Calculated properties

We ran HSE06 on Cu16Y7LiO32 (#3) and found that its formation energy is -1.57 eV/atom.
We ran DD-RSH-CAM on Mg3SiO (#15) and found that its calculated excess of the least direct gap over the band gap by DD-RSH-CAM is 0.00 eV.
We ran the study of adsorption in the RPA (on RPBE's orbitals and structures) on Al2PdLi(110) (#225) (sites: 2) and found that its energy of CO on one atom less that at its best other site, in the RPA is -0.05 eV.
When tolbachite (CuCl2) is calculated with HSE06+D3, the calculated band gap is 2.86 eV.
When A-La2O3 is calculated with r²SCAN, the density is 6.58 g/cm³, the energy above competing phases is -448 meV/atom and the cohesive energy is 6.96 eV/atom. Experiment gives it a density of 6.51 g/cm³ (theoretical full density) and a cohesive energy of 7.03 eV per atom (with the zero-point motion left in, extrapolated to 0 K, from enthalpies of formation and atomisation).
We ran r²SCAN on Mo35TaN19 (#8) and found that its volume is 11.9 Å³/atom.
When Be3S2H2Se2 (#43) is calculated with r²SCAN+rVV10, the magnetic moment is 0.00 μB/atom.
We ran r²SCAN on 10H-SiC (#156) and found that its formation energy is -0.30 eV/atom. Experimentally, SiC (phase not stated) has a formation enthalpy of -65.3 kJ/mol (298 K, marked uncertain).
When Bi2PbO4(010) (#12) is calculated with r²SCAN+rVV10, the surface energy is 0.25 J/m2.
We ran band alignment in G0W0 (on r²SCAN's bands) on the (001) surface of KMg2InO4 (P2/m) (remark: about 3.5 eV more on a face of like energy) and found that its ionisation energy by G0W0 at the most stable face is 2.55 eV and its electron affinity by G0W0 is -2.57 eV.
When TaS2 (#190) is calculated with r²SCAN+rVV10, the volume is 20.3 Å³/atom. Experiment gives TaS2 (Fmm2) a volume of 35.06 Å³/atom (diffraction).
When AlTaOs2(331) (#225) is calculated with r²SCAN+rVV10, the work function is 4.74 eV.